rev-vdW-DF2 run on molybdenum(III) bromide (P6₃/mcm, no. 193) (remark: has imaginary modes; open d shells are described poorly without a U; only collinear orders in a small cell were searched) finished: total magnetic moment per formula unit = 0.00 μB, maximum local moment m_max = 1.95 μB
RPBE//rev-vdW-DF2 run on cubic titanous fluoride (remark: open d shells are described poorly without a U; only collinear orders in a small cell were searched) finished: total magnetic moment per formula unit = 1 μB, maximum local moment m_max = 0.92 μB
r²SCAN+rVV10//rev-vdW-DF2 run on iridium(IV) fluoride (Fdd2, no. 43) (remark: open d shells are described poorly without a U; only collinear orders in a small cell were searched) finished: total magnetic moment per formula unit = 1 μB, maximum local moment m_max = 0.68 μB
RPBE//rev-vdW-DF2 run on Cr23C6-type Ni₂₃B₆ (remark: only collinear orders in a small cell were searched) finished: total magnetic moment per formula unit = 2.63 μB, maximum local moment m_max = 0.46 μB
rev-vdW-DF2 run on V4O7 (P-1) (remark: open d shells are described poorly without a U; only collinear orders in a small cell were searched) finished: total magnetic moment per formula unit = 6 μB, maximum local moment m_max = 1.55 μB
optB88-vdW//rev-vdW-DF2 run on Magnéli phase Ti₆O₁₁ (remark: has imaginary modes; open d shells are described poorly without a U; only collinear orders in a small cell were searched) finished: total magnetic moment per formula unit = 0.82 μB, maximum local moment m_max = 0.26 μB
RPBE//rev-vdW-DF2 run on γ-Co₂Zn₁₁ (remark: only collinear orders in a small cell were searched) finished: total magnetic moment per formula unit = 0.79 μB, maximum local moment m_max = 0.38 μB
RPBE//rev-vdW-DF2 run on Cu4 O3 (Fddd, no. 70) (remark: open d shells are described poorly without a U; only collinear orders in a small cell were searched) finished: total magnetic moment per formula unit = 0.00 μB, maximum local moment m_max = 0.42 μB [observed: Cu4 O3 (I41/amd): ordered moment 0.46 μB (for Cu, on Cu²⁺, the only magnetic site, by neutron diffraction, on a natural single crystal)]
optB88-vdW//rev-vdW-DF2 run on titanium(II) fluoride (Fm3̄m, no. 225) (remark: open d shells are described poorly without a U; only collinear orders in a small cell were searched) finished: total magnetic moment per formula unit = 2 μB, maximum local moment m_max = 1.82 μB
r²SCAN+rVV10//rev-vdW-DF2 run on Al2 Zr3 (P4₂/mnm, no. 136) (remark: only collinear orders in a small cell were searched) finished: total magnetic moment per formula unit = 0.22 μB, maximum local moment m_max = 0.12 μB
rev-vdW-DF2 run on WOF3 (P212121) (remark: open d shells are described poorly without a U; only collinear orders in a small cell were searched) finished: total magnetic moment per formula unit = 0.81 μB, maximum local moment m_max = 0.65 μB
optB88-vdW//rev-vdW-DF2 run on face-centered cubic nickel (remark: only collinear orders in a small cell were searched) finished: total magnetic moment per formula unit = 0.61 μB, maximum local moment m_max = 0.61 μB [observed: ordered moment 0.62 μB (for Ni, neutron scattering)]
r²SCAN+rVV10//rev-vdW-DF2 run on titanium(II) bromide (P3̄m1, no. 164) (remark: has imaginary modes; open d shells are described poorly without a U; only collinear orders in a small cell were searched) finished: total magnetic moment per formula unit = 2 μB, maximum local moment m_max = 1.71 μB
optB88-vdW//rev-vdW-DF2 run on nickelous bromide (R3̄m, no. 166) (remark: open d shells are described poorly without a U; only collinear orders in a small cell were searched) finished: total magnetic moment per formula unit = 0.00 μB, maximum local moment m_max = 1.37 μB [observed: ordered moment 2 μB (CdCl2 type, for Ni)]
optB88-vdW//rev-vdW-DF2 run on tolbachite (copper dichloride) (C2/m, no. 12) (remark: open d shells are described poorly without a U; only collinear orders in a small cell were searched) finished: total magnetic moment per formula unit = 0.99 μB, maximum local moment m_max = 0.51 μB [observed: ordered moment 0.5 μB (for Cu, at 2 K, by neutron diffraction, on a powder)]
r²SCAN+rVV10//rev-vdW-DF2 run on hafnium(III) chloride (P6₃/mcm, no. 193) (remark: has imaginary modes; open d shells are described poorly without a U; only collinear orders in a small cell were searched) finished: total magnetic moment per formula unit = 0.17 μB, maximum local moment m_max = 0.13 μB
r²SCAN+rVV10//rev-vdW-DF2 run on O8 Ta3 (Pmma, no. 51) (remark: open d shells are described poorly without a U; only collinear orders in a small cell were searched) finished: total magnetic moment per formula unit = 1 μB, maximum local moment m_max = 0.22 μB
optB88-vdW//rev-vdW-DF2 run on platinum(V) fluoride (P2₁/c, no. 14) (remark: open d shells are described poorly without a U; only collinear orders in a small cell were searched) finished: total magnetic moment per formula unit = 1 μB, maximum local moment m_max = 0.43 μB
rev-vdW-DF2 run on O13 Ti7 (P1̄, no. 2) (remark: has imaginary modes; open d shells are described poorly without a U; only collinear orders in a small cell were searched) finished: total magnetic moment per formula unit = 0.96 μB, maximum local moment m_max = 0.26 μB
r²SCAN+rVV10//rev-vdW-DF2 run on VBr2 (C2/m) (remark: open d shells are described poorly without a U; only collinear orders in a small cell were searched) finished: total magnetic moment per formula unit = 0.00 μB, maximum local moment m_max = 2.66 μB
r²SCAN+rVV10//rev-vdW-DF2 run on cubic trivanadium silicide (remark: only collinear orders in a small cell were searched) finished: total magnetic moment per formula unit = 0.74 μB, maximum local moment m_max = 0.24 μB
rev-vdW-DF2 run on O1-cobalt(IV) oxide (remark: has imaginary modes; open d shells are described poorly without a U; only collinear orders in a small cell were searched) finished: total magnetic moment per formula unit = 0.78 μB, maximum local moment m_max = 0.59 μB
RPBE//rev-vdW-DF2 run on tungsten trichloride (R3̄, no. 148) (remark: has imaginary modes; open d shells are described poorly without a U; only collinear orders in a small cell were searched) finished: total magnetic moment per formula unit = 0.00 μB, maximum local moment m_max = 0.39 μB
r²SCAN+rVV10//rev-vdW-DF2 run on vanadium trifluoride (R3̄c, no. 167) (remark: open d shells are described poorly without a U; only collinear orders in a small cell were searched) finished: total magnetic moment per formula unit = 2 μB, maximum local moment m_max = 1.84 μB
RPBE//rev-vdW-DF2 run on molybdenum(IV) chloride (P3̄1m, no. 162) (remark: has imaginary modes; open d shells are described poorly without a U; only collinear orders in a small cell were searched) finished: total magnetic moment per formula unit = 0.00 μB, maximum local moment m_max = 0.46 μB
RPBE//rev-vdW-DF2 run on CoI2 (C2/m) (remark: open d shells are described poorly without a U; only collinear orders in a small cell were searched) finished: total magnetic moment per formula unit = 0.51 μB, maximum local moment m_max = 1.71 μB
optB88-vdW//rev-vdW-DF2 run on NiO (R-3m) (remark: open d shells are described poorly without a U; only collinear orders in a small cell were searched) finished: total magnetic moment per formula unit = 0.00 μB, maximum local moment m_max = 1.33 μB [observed: ordered moment 2 μB (rhombohedral, for Ni, neutron diffraction)]
rev-vdW-DF2 run on ScCl (R-3m) (remark: open d shells are described poorly without a U; only collinear orders in a small cell were searched) finished: total magnetic moment per formula unit = 0.73 μB, maximum local moment m_max = 0.68 μB
RPBE//rev-vdW-DF2 run on MgCu2-type ZrZn₂ (remark: only collinear orders in a small cell were searched) finished: total magnetic moment per formula unit = 0.93 μB, maximum local moment m_max = 0.78 μB
rev-vdW-DF2 run on rhombohedral vanadium(III) iodide (remark: open d shells are described poorly without a U; only collinear orders in a small cell were searched) finished: total magnetic moment per formula unit = 2 μB, maximum local moment m_max = 2.07 μB
rev-vdW-DF2 run on Cl12 Sc7 (R3̄, no. 148) (remark: has imaginary modes; open d shells are described poorly without a U; only collinear orders in a small cell were searched) finished: total magnetic moment per formula unit = 4.74 μB, maximum local moment m_max = 0.68 μB
optB88-vdW//rev-vdW-DF2 run on high-temperature V3O5 (C2/c) (remark: open d shells are described poorly without a U; only collinear orders in a small cell were searched) finished: total magnetic moment per formula unit = 5 μB, maximum local moment m_max = 1.67 μB [observed: V3O5 (P2/c): ordered moment 1.05 μB (for V, 1.5 K, neutron powder diffraction)]